First-principles data

Measurements on undoped GeTe (distorted rock salt, R3m) find a band gap of 0.6 eV. At the DD-RSH-CAM level, Ru substituting for Ge in α-GeTe [R3m] (1 in 16) shows a theoretical widest band gap in the vicinity of the Fermi level of 0.544 eV and a theoretical E_LUMO − E_HOMO of 0.544 eV.
In experiments on ZnGeN2 (Pna21), the band gap is 3.42 eV (powder). According to HSE06, orthorhombic ZnGeN₂ [Pna2₁] has a theoretical widest band gap in the vicinity of the Fermi level of 3.229 eV and a theoretical E_LUMO − E_HOMO of 3.229 eV.
Experimentally, undoped ZnSe0.5Te0.5 (alloy, F-43m) has a band gap of 2.12 eV. According to DD-RSH-CAM, a neutral Zn-on-Te antisite in Zn2SeTe [R3m] (28-atom cell) has a theoretical widest band gap in the vicinity of the Fermi level of 1.277 eV and a theoretical E_LUMO − E_HOMO of 0.964 eV.
As measured, Na3Sn2F6Cl (R-3c) has an optical gap of 3.88 eV (UV-vis-NIR diffuse reflectance edge). At the DD-r2SCANH level, rhombohedral Na₃Sn₂F₆Cl [R3̄c] shows a theoretical widest band gap in the vicinity of the Fermi level of 5.798 eV and a theoretical E_LUMO − E_HOMO of 5.798 eV.
According to MGGAC, a Pb-on-Na substitution in tetragonal NaLiS [P4/nmm] (with 12.5% lead) has a theoretical widest band gap in the vicinity of the Fermi level of 1.765 eV and a theoretical E_LUMO − E_HOMO of 0.805 eV.
According to HSE06, monoclinic CsK₂₃Ga₂₄H₂₄ [Cm] (remark: doubtful: the run may have ended in a false, metastable or unconverged electronic or spin state) has a theoretical widest band gap in the vicinity of the Fermi level of 0.276 eV and a theoretical E_LUMO − E_HOMO of 0.276 eV.
At the PBEsol level, a neutral vacancy on the Ba sublattice in tetragonal BaCu₂O₄ [I4₁/a] (28-atom supercell) shows a theoretical widest band gap in the vicinity of the Fermi level of 0.475 eV and a theoretical E_LUMO − E_HOMO of 0.000 eV.
According to PBEsol, Sn substituting for Si (site 3 of 4) in GeSi3 [P-4m2] (1 in 24) has a theoretical widest band gap in the vicinity of the Fermi level of 0.327 eV and a theoretical E_LUMO − E_HOMO of 0.327 eV.
Measurements on undoped NbI5 (phase not stated) find a band gap of 1.0 eV. According to rev-vdW-DF2, a Zr-on-Nb substitution in monoclinic NbI₅ [P2₁/c] (with 25% zirconium) has a theoretical widest band gap in the vicinity of the Fermi level of 0.401 eV and a theoretical E_LUMO − E_HOMO of 0.000 eV.
At the DD-RSH-CAM level, the neutral Mn self-interstitial in monoclinic H₄MnO₂Br₂ [C2/m] (36-atom supercell) (remark: not the ground state) shows a theoretical widest band gap in the vicinity of the Fermi level of 5.827 eV, a theoretical E_LUMO − E_HOMO of 5.827 eV, a net spin magnetisation per cell of 25 μB and a largest on-site spin moment of 4.458 μB.
At the HSE06 level, a neutral Te-on-Hg antisite defect (site 3 of 5) in monoclinic CdHg₅Se₂Te₄ [Cm] (36-atom supercell) shows a theoretical widest band gap in the vicinity of the Fermi level of 0.267 eV and a theoretical E_LUMO − E_HOMO of 0.267 eV.
According to Hartree-Fock, trigonal ordered AgIn₀.₅Ga₀.₅O₂ [P3̄m1] has a theoretical widest band gap in the vicinity of the Fermi level of 9.857 eV and a theoretical E_LUMO − E_HOMO of 9.857 eV.